Q: What does PET-OMat-S (machine-learned potential) give for niobium(IV) oxide (I41/a) (uniaxially strained by -2.4% along [001])?
A: The mean atomic volume is 12.2 A^3/atom.

Task: estimate the GGA-PBE result for Ge2COS (Cc) (-0.75% biaxial strain parallel to (001)).
Answer: mean atomic volume 18.0 A^3/atom

Q: What does PBE+D3(BJ) give for ordered K0.5Rb0.5SnI3 (P4/mmm)?
A: The mean atomic volume is 47.8 A^3/atom.

Task: estimate the MACE-MPA-0 (machine-learned potential) result for Co7Cu (P4/mmm).
Answer: mean atomic volume 11.0 A^3/atom

Task: estimate the GGA-PBE result for CrSmB4 (Pbam).
Answer: mean atomic volume 10.2 A^3/atom

Q: What does MACE-MPA-0 (machine-learned potential) give for GaCa2SbO6 (P4/mmm)?
A: The mean atomic volume is 12.4 A^3/atom.

Task: estimate the PET-OMAD-S (machine-learned potential) result for W3GeSi5 (Cm) (uniaxially strained by +3% along [010]).
Answer: mean atomic volume 13.9 A^3/atom

Q: What does PET-OMat-S (machine-learned potential) give for MnMg3O4 (Pm-3m)?
A: The mean atomic volume is 10.2 A^3/atom.

Task: estimate the GGA-PBE result for SiGa (F-43m).
Answer: mean atomic volume 22.7 A^3/atom

Q: What does r²SCAN+rVV10 give for ordered W0.75Mo0.25O2 (P-6m2)?
A: The mean atomic volume is 11.3 A^3/atom.

Task: estimate the GGA-PBE result for Ga-jadeite (GaNaSi2O6) (uniaxially strained by +2.25% along [010]).
Answer: mean atomic volume 11.1 A^3/atom
As measured, unstrained GaNaSi2O6 (C2/c) has a volume of 10.42 Å³/atom (235 K, diffraction).

Task: estimate the r²SCAN+rVV10 result for Mo6W (Fmmm) (+1.5% biaxial strain parallel to (001)).
Answer: mean atomic volume 15.9 A^3/atom